DFT results

formula	space group	system	method	result	expt.
tetragonal Ba2ZrTiO6	P4mm	P4mm starting geometry	GW (G₀W₀@PBE)	calculated band gap 3.92 eV	Ba2ZrTiO6 (alloy, Pm-3m): band gap 3.3 eV (diffuse reflectance)
monoclinic GeSnCl4	C2/m	-	rev-vdW-DF2	density 3.327 g/cm³; mean distance to the nearest neighbour 2.730 Å; lattice constant a 11.81 Å; lattice constant b 4.051 Å; lattice constant c 7.100 Å; β of the conventional cell 101.9 °	-